Calculated properties

| compound | space group | case | expt. | functional | remark | result |
|---|---|---|---|---|---|---|
| ZnHf₆N₃ | P2₁/m, monoclinic | - | - | r2SCAN | - | bulk modulus 167 GPa |
| Sc₂SbS | Pnma, orthorhombic | (1 0 1)-oriented surface | - | r²SCAN+rVV10 | - | surface energy 1.13 J/m2 |
| SiAsTe₃ | R3̄, rhombohedral | - | - | DD-RSH-CAM with spin-orbit coupling | - | theoretical excess of the least direct gap over the band gap by DD-RSH-CAM 0.06 eV |
| Ca₅Ge₂As₆ | Pbam, orthorhombic | - | - | r2SCAN | - | energy of formation -1.02 eV/atom |
| SrLa₂WO₇ | P2₁/c, monoclinic | - | - | HSE06 | - | theoretical band gap 4.46 eV |
| Sc8Ni7CuP8 | Pm | no spin | - | r2SCAN | - | energy of formation -1.24 eV/atom |
| Ti₃MoB₄ | Pm, monoclinic | (1 0 1)-oriented surface | - | the study of adsorption in HSE06+D4 (starting from r²SCAN's structures) | - | adsorption energy of H by HSE06+D4 -1.608 eV |
| HfNiBi | F-43m | - | - | r2SCAN | - | mean surface energy of the equilibrium shape 0.863 J/m²; flatness of the equilibrium shape 1; elongation of the equilibrium shape 1; sphericity of the equilibrium shape 0.97; formation energy of a 5 nm particle -0.102 eV per atom |
| CaIn₂ | P6₃/mmc, hexagonal | (101̄2)-oriented surface | - | r2SCAN | on (10−12), next to Ca and In | barrier to splitting adsorbed N2 in r2SCAN 2.13 eV; barrier to splitting gaseous N2 in r2SCAN 1.83 eV; transition-state energy for splitting N2 in r2SCAN 1.830 eV |
| Ag₁₈CoN₆Se₅O₁₈ | P3, trigonal | - | - | r2SCAN | - | bulk modulus 60 GPa |
| Ti3Zn3N | Fd-3m | - | - | r²SCAN+rVV10 | - | density 6.40 g/cm³; energy above competing phases -13 meV/atom; cohesive energy 4.35 eV/atom; states at Fermi level 0.60 per eV per atom |
| CsKSnBi | Pbcm, orthorhombic | (0 0 1)-oriented surface | - | r²SCAN+rVV10 | perhaps lowered by a distortion | surface energy 0.34 J/m2 |
| LiCu₂Sn | P6₃/mmc, hexagonal | - | - | r2SCAN | - | bulk modulus 86 GPa |
| BiScS2 | P21/m | (100) surface | - | r²SCAN+rVV10 | - | surface energy 0.52 J/m2 |
| monoclinic lithium zirconium oxide | - | - | smallest direct gap = 5.5 eV (powder, UV-vis diffuse reflectance) | HSE06 | - | theoretical band gap 5.60 eV |
| Sr₃Cu₄Ge₄ | Immm, orthorhombic | - | - | r2SCAN | - | energy of formation -0.33 eV/atom |
| tristrontium tungstate (Sr₃WO₆) | P2₁/c, monoclinic | - | - | r²SCANh | - | theoretical band gap 4.37 eV |
| AgGaGe2Se6 | Cc | (11-1) surface, another cut | - | r²SCAN+rVV10 | may be polar | surface energy 0.43 J/m2 |
| β-elemental tantalum | P4₂/mnm, tetragonal | - | - | PBEsol | - | energy of formation 0.01 eV/atom |
| Y₂Pd₂Ge₃ | Cmcm, orthorhombic | - | - | r2SCAN | - | shear modulus 63 GPa; Young's modulus 160 GPa |
| Sc₂Rh₆B | Fm3̄m, cubic | - | - | r²SCAN+rVV10 | - | elongation of the equilibrium shape 1; flatness of the equilibrium shape 1; mean surface energy of the equilibrium shape 2.707 J/m²; formation energy of a 5 nm particle -0.512 eV per atom; sphericity of the equilibrium shape 0.98 |
| Sr₂₄Ca₇NiO₃₂ | R3m, rhombohedral | - | - | PBE0 | the magnetic order is undecided | net moment 0.03 μB/atom |
| KAgO | I4/mmm | - | - | r²SCAN+rVV10 | - | theoretical band gap 1.89 eV |
| columbite-type tin(IV) oxide | - | - | bulk modulus = 199 GPa (powder, X-ray diffraction in a diamond anvil cell) | r2SCAN | - | bulk modulus 200 GPa |